With PET-OMat-S+D3(BJ) (machine-learned potential), we obtain for InGa2Al3Sb6 [C2, monoclinic] a bulk modulus of 51 GPa. Calculations on NiCuAl2 [P4/mmm, tetragonal] with PBEsol yield a bulk modulus of 152 GPa. With PET-OMat-S (machine-learned potential), we obtain for ordered Ta0.5Nb0.5AsSb0.5P0.5 [Cm, monoclinic] a bulk modulus of 112 GPa. Calculations on Sr2AgO4 [I4/mmm, tetragonal] with SevenNet-l3i5 (machine-learned potential) yield a bulk modulus of 100 GPa. Calculations on zinc-blende Sn0.5Si0.5 with GFN1-xTB (tight binding) yield a bulk modulus of 64 GPa. With MACE-MPA-0 (machine-learned potential), we obtain for La2GaAlO6 [R-3] (remark: doubtful: the cell is unstable against strain in DFT) a bulk modulus of 180 GPa. With MACE-MPA-0 (machine-learned potential), we obtain for ordered Sr0.5Ca0.5ZrNb2O8 [C2, monoclinic] a bulk modulus of 133 GPa. Calculations on Ag6LiInS4 [I222, orthorhombic] with PET-OMat-S (machine-learned potential) (remark: doubtful: it relaxed to a cell whose proportions differ from the given one's by over 8%) yield a bulk modulus of 31 GPa. With MACE-MPA-0 (machine-learned potential), we obtain for ordered Ge0.5Sn0.25Si0.25O2 [Immm, orthorhombic] a bulk modulus of 208 GPa. With PBEsol, we obtain for YSc2N3 [I4/mmm, tetragonal] a bulk modulus of 191 GPa. With r2SCAN, we obtain for spinel magnesium indate a bulk modulus of 148 GPa. Calculations on TaNb5O15 [P1, triclinic] with MACE-MPA-0 (machine-learned potential) yield a bulk modulus of 85 GPa. With MACE-MPA-0 (machine-learned potential), we obtain for La4Zr2SiO12 [R-3, rhombohedral] a bulk modulus of 157 GPa. Calculations on K2Pd3Te4 [Fddd, orthorhombic] with MACE-MPA-0 (machine-learned potential) yield a bulk modulus of 19 GPa. With rigid-ion Morse (force field), we obtain for MgTiO3 [C2/m] a bulk modulus of 138 GPa. In experiments on MgTiO3 (R-3), the bulk modulus is 161 GPa (single crystal, high-pressure single-crystal X-ray diffraction). Calculations on Sn3Si5 [P-43m] with PBEsol yield a bulk modulus of 67 GPa. Calculations on HfZr2N3 [I4/mmm, tetragonal] with PET-OMat-S (machine-learned potential) yield a bulk modulus of 240 GPa. Calculations on In3Al2As2Sb3 [Imm2] with PBE yield a bulk modulus of 46 GPa. With SevenNet-0 (machine-learned potential), we obtain for PtAgCu3 [R3m, rhombohedral] a bulk modulus of 142 GPa. With MACE-MPA-0 (machine-learned potential), we obtain for ordered Hf0.5Zr0.5GeO4 [I-4m2, tetragonal] a bulk modulus of 194 GPa. With MACE-MPA-0 (machine-learned potential), we obtain for TiCrC2 [R-3m, rhombohedral] a bulk modulus of 276 GPa. Calculations on Na4Au2SbAs [Amm2] with PBE yield a bulk modulus of 27 GPa. Calculations on dipotassium pentafluoroaluminate [P4/mmm, tetragonal] with PBEsol yield a bulk modulus of 29 GPa. With PBEsol, we obtain for ordered W0.5Mo0.5N [P3m1, trigonal] a bulk modulus of 305 GPa.